SrTaNO2 (Ima2) was studied in MACE-MPA-0 (machine-learned potential), where its volume equals 13 Å^3/atom. Within AM05, a neutral As vacancy (4-fold site) in Sr2Pd4PAs3 (P-4m2) (40-atom cell, from the pure elements) (remark: doubtful: it includes the strain energy of another functional's geometry) is found to have an E$_{form}$ of 1.2 eV. PtSeTe (P2$_{1}$/m) was studied in DFT (PBEsol), where its a-axis lattice constant equals 5.014 Å, its cell parameter along the b axis equals 3.915 Å and its c-axis lattice parameter equals 6.755 Å. Within HISS, vanadium on the Zr site in ZrHf$_{2}$S$_{3}$Se$_{3}$ (R3) (1 in 4) is found to have a calculated highest occupied to lowest unoccupied eigenvalue gap of 1.329 eV, a net spin magnetic moment per cell of 1 μB and a maximum local spin moment of 1.158 μB. Within r2SCAN+rVV10, MgSrBa$_{2}$O (P4/mmm) is found to have an electronic density of states near the Fermi level (within about 0.4 eV) of 0.746 states/eV per atom. The (10-10) surface of MnCoGe (P-62m) (21.0 Å film) was studied in HSE06 hybrid DFT, where its vacuum work function equals 4.4 eV. Within r2SCAN+D3(BJ)-ATM, a neutral vacant Pd site (VPd) (site 3 of 3) in SnPd$_{5}$ (Cmmm) (36-atom cell, Pd-rich) is found to have an E$_{form}$ of 1.3 eV. Within HSE06 hybrid DFT, a neutral P-on-Al antisite (PAl) in AlGa$_{3}$P$_{2}$Sb$_{2}$ (P3m1) (32-atom cell) is found to have an electronic density of states near the Fermi level (within about 0.4 eV) of 0.147 states/eV per atom. Within r2SCAN meta-GGA, the Au$_{2}$GeSb (100) surface (Pmmn) (12.5 Å film) is found to have an average nearest-neighbour interatomic distance of 2.685 Å, a height difference between the highest and lowest nuclei in the film of 10.54 Å and a minimum atomic pair distance r$_{min}$ of 2.590 Å. Within DFT (PBEsol), Al$_{3}$Ni$_{2}$CoZr$_{3}$ (P$\bar{6}$2m) is found to have an electronic density of states near the Fermi level (within about 0.2 eV) of 0.711 states/eV per atom, a Voigt–Reuss–Hill shear modulus of 53.52 GPa, a Young's modulus (Voigt–Reuss–Hill average) of 143.5 GPa, an elastic tensor component C$_{11}$ of 224.7 GPa, an elastic tensor component C$_{12}$ of 89.28 GPa and an elastic tensor component C$_{13}$ of 139.4 GPa. Measurements on AlAs (F-43m) find a volume of 22.67 Å³/atom (diffraction). B1 AlAs was studied in DFT (PBEsol), where its volume equals 18 Å^3/atom. Within r2SCAN meta-GGA, a neutral Al-on-Rh antisite (AlRh) (site 4 of 5) in AlCuRh$_{14}$ (P4/mmm) (32-atom cell) is found to have an average displacement of first-nearest-neighbor atoms away from the defect site of -0.009 Å and a greatest distance moved by any host atom of 0.020 Å. Within r2SCAN meta-GGA, a neutral Fr vacancy in Fr2RuF6 (P-3m1) (27-atom cell) is found to have an average displacement of first-nearest-neighbor atoms away from the defect site of 0.048 Å and a greatest distance moved by any host atom of 0.150 Å. Within HSE06 hybrid DFT, the (11-20) surface of CaMgAu4In2 (R-3m) (11.9 Å film) (remark: doubtful: it includes the strain energy of another functional's geometry) is found to have a surface energy σ of 0.7 J/m^2. Ni$_{4}$WMo$_{3}$V$_{8}$ (I4/mmm) was studied in HSE06 hybrid DFT, where its calculated VBM–CBM gap equals 0.0 eV. The (100) surface of LaVNiP2 (I-4m2) (7.6 Å film) was studied in DFT (PBEsol), where its net spin moment equals 0.3 μ_B/atom. Within HSE06 hybrid DFT, Co on the Ru site (CoRu) in Al$_{4}$Ni$_{3}$Ru (Cmmm) (1 in 4) is found to have an electronic density of states near the Fermi level (within about 0.4 eV) of 0.299 states/eV per atom. Within DFT (PBEsol), the AlGaMn$_{4}$ (100) surface (Cmmm) (5.8 Å film) (remark: doubtful) is found to have an electronic density of states near the Fermi level (within about 0.2 eV) of 0.789 states/eV per atom, a spin polarization near the Fermi level of 2.01 % and a maximum local spin moment of 1.480 μB. the SnIrMnTi (110) surface (F$\bar{4}$3m) (6.5 Å film) was studied in PET-OMat-S (machine-learned potential), where its surface energy σ equals 1.5 J/m^2. CdBa$_{2}$H$_{6}$ (I4/mmm) was studied in HSE06 hybrid DFT, where its calculated largest gap near E$_{F}$ equals 2.210 eV and its calculated highest occupied to lowest unoccupied eigenvalue gap equals 2.210 eV. Be$_{8}$Rb$_{2}$AsP$_{5}$ (P2/m) was studied in HSE06 hybrid DFT (remark: doubtful: it includes the strain energy of another functional's geometry), where its excess enthalpy over a mechanical mixture of R$\bar{3}$m RbBe$_{4}$P$_{3}$ and R$\bar{3}$m RbBe$_{4}$As$_{3}$ equals 1.432 meV/atom. AsP$_{3}$Se$_{6}$ (Cm) was studied in rev-vdW-DF2, where its m$_{e}$* equals 0.12 mₑ. Within DFT (PBEsol), the (100) surface of AgCu4Al2 (I4/mmm) (4.5 Å film) (remark: doubtful) is found to have an electronic density of states near the Fermi level (within about 0.2 eV) of 0.440 states/eV per atom. Within HISS, InGaSSe (P2/m) is found to have a calculated VBM–CBM gap of 2.4 eV. Al$_{2}$Si$_{2}$O$_{7}$ (P2$_{1}$/c) was studied in DFT (PBEsol) (remark: without LO-TO splitting), where its highest phonon wavenumber at q = 0 (without LO–TO splitting) equals 1196 cm⁻¹. the BiRhCa (100) surface (Pnma) (3.6 Å film) was studied in DFT (PBEsol), where its EA equals 3.4 eV. Within HSE06 hybrid DFT, Ga$_{3}$In$_{3}$N$_{5}$As (Cm) is found to have a calculated VBM–CBM gap of 0.0 eV. Within DFT (PBEsol), Ba on the Sr site (BaSr) (next to 6 Au and 12 Pd) in Au$_{5}$Pd$_{5}$Sr$_{2}$ (Pmmm) (1 in 4) is found to have an electronic density of states near the Fermi level (within about 0.4 eV) of 0.479 states/eV per atom. the LaBa$_{3}$O$_{4}$ (010) surface (C2/m) (9.4 Å film) was studied in HSE06 hybrid DFT, where its electronic density of states near the Fermi level (within about 0.2 eV) equals 0.290 states/eV per atom. the Al$_{2}$CuRu$_{3}$ (10$\bar{1}$0) surface (P$\bar{3}$m1) (10.9 Å film) was studied in BEEF-vdW, where its vacuum work function equals 4.8 eV. Sc$_{3}$Sb$_{2}$Te (C2/c) was studied in MACE-MPA-0 (machine-learned potential), where its E$_{form}$ equals -1.0 eV/atom. Within r2SCAN meta-GGA, Sc3AlAs4S16 (I-4) is found to have an E$_{form}$ of -0.7 eV/atom.